DFT results

Calculations on HfNiSn (space group F-43m) (on the lattice of HfPdSn) with r2SCAN yield a minimum optical phonon frequency ω_min at the Γ point (imaginary modes negative) of 137.2 cm⁻¹. With MACE-MPA-0 (machine-learned potential), we obtain for TiMo4Cr3N8 (space group P3m1) a minimum optical phonon frequency ω_min at the Γ point (imaginary modes negative) of 61.05 cm⁻¹. With r2SCAN, we obtain for WGeSi (space group I4mm) (at 12 GPa) a minimum optical phonon frequency ω_min at the Γ point (imaginary modes negative) of 206.0 cm⁻¹. Calculations on ZrTiS2Se2 (space group P3m1) (-3% biaxial strain in the (0001) plane) with SevenNet-0+D3(BJ) (machine-learned potential) yield a minimum optical phonon frequency ω_min at the Γ point (imaginary modes negative) of 31.60 cm⁻¹. Calculations on BaSrZr2O6 (space group Pmm2) with MACE-MPA-0 (machine-learned potential) yield a minimum optical phonon frequency ω_min at the Γ point (imaginary modes negative) of 54.56 cm⁻¹. Calculations on SiP2O7 (space group P63/m) (+3% biaxial strain in the (0001) plane) with LDA yield a minimum optical phonon frequency ω_min at the Γ point (imaginary modes negative) of 76.45 cm⁻¹. With r2SCAN, we obtain for ThAu2Al2 (space group P4/nmm) (+1.5% biaxial strain in the (110) plane, other dimensions held) a minimum optical phonon frequency ω_min at the Γ point (imaginary modes negative) of 53.22 cm⁻¹. With r2SCAN, we obtain for L12 PdCu3 (space group Pm-3m) a minimum optical phonon frequency ω_min at the Γ point (imaginary modes negative) of 150.1 cm⁻¹. With MACE-MPA-0 (machine-learned potential), we obtain for ordered W0.5Mo0.5 (space group Cmme) (-2% biaxial strain in the (010) plane) a minimum optical phonon frequency ω_min at the Γ point (imaginary modes negative) of 116.0 cm⁻¹. With LDA, we obtain for PbSnSSe (space group P4/mmm) a minimum optical phonon frequency ω_min at the Γ point (imaginary modes negative) of -94.21 cm⁻¹. Calculations on Bi2RuAlO6 (space group P4/mmm) with SevenNet-l3i5 (machine-learned potential) yield a minimum optical phonon frequency ω_min at the Γ point (imaginary modes negative) of -164.3 cm⁻¹. Calculations on GaAl2N3 (space group P3m1) (+4.5% shear strain between [11-20] and [1-100]) with PBEsol yield a minimum optical phonon frequency ω_min at the Γ point (imaginary modes negative) of 143.1 cm⁻¹, an average electronic part of the relative permittivity of 5.001 and a directionally averaged long-wavelength refractive index of 2.236. As measured, GaAl2N3 (alloy, P63mc) has a refractive index of 2.174 (film, in the basal plane, prism coupling at 632.8 nm). Calculations on InAlPSb (space group P-4m2) with PBEsol yield a minimum optical phonon frequency ω_min at the Γ point (imaginary modes negative) of 45.85 cm⁻¹. With MACE-MPA-0+D3(BJ) (machine-learned potential), we obtain for In4TeSe2S (space group R3m) a minimum optical phonon frequency ω_min at the Γ point (imaginary modes negative) of 15.39 cm⁻¹. With MACE-MPA-0 (machine-learned potential), we obtain for La2CoZrO6 (space group P4/mmm) a minimum optical phonon frequency ω_min at the Γ point (imaginary modes negative) of -160.4 cm⁻¹. With MACE-MPA-0 (machine-learned potential), we obtain for NaBaTiBiO6 (space group F-43m) a minimum optical phonon frequency ω_min at the Γ point (imaginary modes negative) of -87.33 cm⁻¹.